Simulation summary

MACE-MPA-0 (machine-learned potential) predicts that double perovskite Sr2CuTeO6 has a volume of 13.1 Å^3/atom. As measured, Sr2CuTeO6 (I4/m) has a volume of 12.49 Å³/atom (diffraction). r2SCAN gives Ti2PbN (R-3m) a volume of 15.3 Å^3/atom. optB88-vdW gives Fe2Cr3Se8 (R3m) a volume of 21.4 Å^3/atom. HSE06+D3(BJ) predicts that C7H10O5 (P2_1) (at 1.5 GPa) has a volume of 8.1 Å^3/atom. In the lab, C7H10O5 (P21) at ambient pressure shows a volume of 9.03 Å³/atom (100 K, diffraction). PBEsol predicts that TaNiGe (P4/nmm) has a volume of 14.0 Å^3/atom. PBEsol gives Nb2Mo5 (I4/mmm) a volume of 15.9 Å^3/atom. r2SCAN predicts that NiPdZn10 (Imm2) has a volume of 13.5 Å^3/atom. PBEsol predicts that Ti5Te4 (I4/m) (-2% uniaxial strain along [110]) has a volume of 20.5 Å^3/atom. Experimentally, unstrained Ti5Te4 (I4/m) has a volume of 21.65 Å³/atom (diffraction).